According to MACE-MPA-0 (machine-learned potential), Co5Ir3Ru4 [C2, #5] has a cell volume per atom of 12.9 A^3/atom. At the GGA-PBEsol level, AlCe [Cmcm, #63] shows a cell volume per atom of 22.3 A^3/atom. At the r²SCAN level, CSc4Se3 [Cmmm, #65] shows a cell volume per atom of 18.5 A^3/atom. When Cl6PtTl2 (Fm-3m) is measured, the volume is 25.79 Å³/atom (diffraction). At the r2SCAN+SOC level, Cl6PtTl2 [Fm-3m, #225] shows a cell volume per atom of 26.4 A^3/atom.